DFT results

formula, space group, case, method, remark, result, experiment
ordered Ge0.25Si0.75, P2_1/m, -, PBEsol, -, lattice constant a 6.385 Å; lattice constant b 3.863 Å; lattice constant c 6.690 Å; density 3.158 g/cm³; mean distance to the nearest neighbour 2.362 Å; β of the conventional cell 90.02 °, -
beta-GaS, P63/mmc, "+4.5% biaxial strain in the (0001) plane, other dimensions held", LDA, -, lowest optical phonon at the zone centre (negative if imaginary) 11.22 cm⁻¹, -
FeNi2Cu, R3m, -, PBEsol, -, calculated band gap 0.00 eV, -
ScAlP2, P3m1, -, rev-vdW-DF2, -, mean electron effective mass 0.77 electron masses, -
ordered Sn0.6Ge0.3Si0.1, R3m, -0.8% biaxial strain in the (0001) plane, PBE, -, volume 30.7 Å³ per atom, -
RbCl, Fm-3m, on the lattice of KCl, PBE, doubtful, hole mass (harmonic mean over directions) 1.380 m_e, -
BaNCSCl, P21/m, +1.5% uniaxial strain along [010], PBE, -, lattice constant a 5.877 Å; lattice constant b 4.716 Å; lattice constant c 8.883 Å; density 3.151 g/cm³; mean distance to the nearest neighbour 2.017 Å; shortest distance from Ba to its first shell of neighbours 2.889 Å, "BaNCSCl (P21/m): a = 5.886, b = 4.658, c = 8.644 Å (single crystal, single-crystal X-ray diffraction, on the paper's own axes)"
Cs2PbMgBr6, P4/mmm, -, r²SCAN, -, hole mass (harmonic mean over directions) 0.220 m_e, -